When Li2Pb2S3 (space group C2/m, no. 12) is calculated with PBEsol, the volume is 22.2 Å³/atom.

We ran PET-OMat-S+D3(BJ) (machine-learned potential) on lithium peroxide (space group C2/m, no. 12) (-3.6% strain applied along the [010] axis) and found that its volume is 8.6 Å³/atom. Measurements on unstrained LiO (P63/mmc) find a volume of 8.47 Å³/atom (diffraction).

We ran PBEsol on W3Fe5 (space group P4/mmm, no. 123) (at 1.5 GPa) and found that its volume is 12.5 Å³/atom.

When V3GaN (space group Cmcm, no. 63) is calculated with PBEsol, the volume is 11.6 Å³/atom.